{"formula": "VW3Se7Te", "sg": "P3m1", "xc": "r2SCAN+D3(BJ)", "elastic constant C13 [GPa]": 10.44, "elastic constant C33 [GPa]": 51.23, "elastic constant C44 [GPa]": 15.39, "largest spin moment on one atom [μB]": 1.024, "Poisson's ratio (Hill average)": 0.218}
{"formula": "Pb3SnSe2Te2", "sg": "P4mm", "xc": "MS0", "mean electron effective mass [electron masses]": 0.32}
{"formula": "Nb2Si", "sg": "I4/mcm", "xc": "v2-sregTM", "density of states within about 0.2 eV of the Fermi level [states/eV per atom]": 0.677}
{"formula": "YScAlN3", "sg": "Imm2", "xc": "PET-OMAD-S+D3(BJ) (machine-learned potential)", "remark": "without LO-TO splitting", "highest zone-center phonon frequency [cm⁻¹]": 617}
{"formula": "Rh4Co5", "sg": "I4/mmm", "xc": "DFT (PBEsol)", "formation energy [eV per atom]": 0.07}
{"formula": "VCo4Ga3", "sg": "I4/mmm", "xc": "PET-OMat-S (machine-learned potential)", "lowest optical phonon at the zone centre (negative if imaginary) [cm⁻¹]": 138.8}
{"formula": "Ag7Al", "sg": "Fmmm", "xc": "DFT (PBEsol)", "elastic Debye temperature [K]": 232.1}
{"formula": "CoNiCuAl2", "sg": "P3m1", "xc": "PET-OMat-S (machine-learned potential)", "bulk modulus [GPa]": 136}
{"formula": "face-centered cubic Ar", "case": "under 3 GPa pressure", "xc": "DFT-LDA", "theoretical band gap [eV]": 8.47, "experiment": "Ar (Fm-3m) at ambient pressure: band gap 14.2 eV (exciton series limit in absorption and reflection)"}
{"formula": "SrMgSn2O6", "sg": "R3", "case": "in the unit cell of MgCdSn2O6", "xc": "mBJ", "theoretical band gap [eV]": 4.57}
{"formula": "Ti2ZrMoSe8", "sg": "P2/m", "xc": "rVV10", "lattice constant a [Å]": 6.249, "lattice constant b [Å]": 3.595, "lattice constant c [Å]": 12.30, "density [g/cm³]": 5.494, "mean distance to the nearest neighbour [Å]": 2.606, "β of the conventional cell [°]": 90.17}
{"formula": "Fe2Ni", "sg": "Immm", "case": "+2% (010) biaxial strain", "xc": "DFT (PBEsol)", "volume [Å³ per atom]": 11.1}
{"formula": "W2MoCo3", "sg": "Pmm2", "case": "+2.4% biaxial strain in the (010) plane", "xc": "r2SCAN meta-GGA", "remark": "doubtful", "energy relative to the unstrained cell [meV/atom]": 10.47}
{"formula": "BiInSb2Te6", "sg": "C2", "case": "ordered Imm2 structure with 42% unlike-atom pairs", "xc": "HSE06 hybrid DFT", "density of states within about 0.4 eV of the Fermi level [states/eV per atom]": 0.348}
{"formula": "Mg3Pt3Al2", "sg": "Immm", "xc": "PET-OMat-S (machine-learned potential)", "remark": "without LO-TO splitting", "highest zone-center phonon frequency [cm⁻¹]": 352}
{"formula": "Ti3MoRu2", "sg": "P-3m1", "xc": "DFT (PBEsol)", "formation energy [eV per atom]": -0.51}
{"formula": "Ti2Ta2CoAl7", "sg": "Imm2", "case": "-1.5% (001) biaxial strain, out-of-plane dimension fixed", "xc": "r2SCAN meta-GGA", "net magnetic moment [μB per atom]": 0.09}
{"formula": "CO", "sg": "Pnma", "case": "under 2 GPa pressure", "xc": "HSE06+D3", "theoretical smallest direct gap [eV]": 6.866}
{"formula": "AuCrS2", "sg": "P2/c", "xc": "HSE06 hybrid DFT", "remark": "not the ground state", "net magnetic moment [μB per atom]": 0.75}
{"formula": "Al2TaC2", "sg": "Immm", "xc": "WC", "density of states within about 0.2 eV of the Fermi level [states/eV per atom]": 0.426}
{"formula": "CoNiP", "sg": "P4/nmm", "case": "-1.5% (100) biaxial strain", "xc": "WC", "volume [Å³ per atom]": 10.5}
{"formula": "CuAgAl2Te4", "sg": "Aem2", "xc": "vdW-DF3-opt1", "remark": "doubtful: the gap is so narrow that the bands may be inverted", "mean electron effective mass [electron masses]": 0.09}
{"formula": "MoZn5", "sg": "P-62m", "xc": "HSE06 hybrid DFT", "formation energy [eV per atom]": 0.25}
{"formula": "AlB6As7", "sg": "R3", "xc": "r2SCANh", "theoretical band gap [eV]": 1.89}
{"formula": "Mg2Hf2Nb", "sg": "I4/mmm", "xc": "SCAN", "theoretical band gap [eV]": 0.00}
{"formula": "MoIr8", "sg": "I4/mmm", "xc": "SevenNet-0 (machine-learned potential)", "remark": "without LO-TO splitting", "highest zone-center phonon frequency [cm⁻¹]": 182}
{"formula": "Fe6BN2", "sg": "P-31m", "case": "at 15 GPa", "xc": "vdW-DF-cx", "density of states within about 0.2 eV of the Fermi level [states/eV per atom]": 1.110, "spin polarisation near the Fermi level [%]": -45.86, "largest spin moment on one atom [μB]": 1.398}
{"formula": "CaVS3", "sg": "Pnma", "xc": "DFT (PBEsol)", "net magnetic moment [μB per atom]": 0.18}
{"formula": "Nb", "sg": "R-3m", "xc": "vdW-DF-C09", "theoretical band gap [eV]": 0.00, "experiment": "Nb (Im-3m): band gap 0 eV (a metal, no gap)"}
{"formula": "Al4CO4", "sg": "Cmc21", "xc": "MGGAC", "median energy of the optical transitions [eV]": 10.38}
{"formula": "Ba3Ga2O6", "sg": "I4/mmm", "case": "under 20 GPa pressure", "xc": "SCAN", "hole mass (harmonic mean over directions) [m_e]": 1.184}
{"formula": "cubic Mg2Ge", "case": "under uniaxial strain of +2% in the [001] direction, other dimensions fixed", "xc": "r2SCAN meta-GGA", "onset of strong absorption (10 per μm) [eV]": 2.127, "reflectance at 589 nm [%]": 46.68, "refractive index at 589 nm": 5.284, "extinction coefficient at 589 nm": 0.387, "refractive index at 193 nm": 0.568, "extinction coefficient at 193 nm": 2.204, "experiment": "unstrained Mg2Ge (Fm-3m): refractive index 3.73"}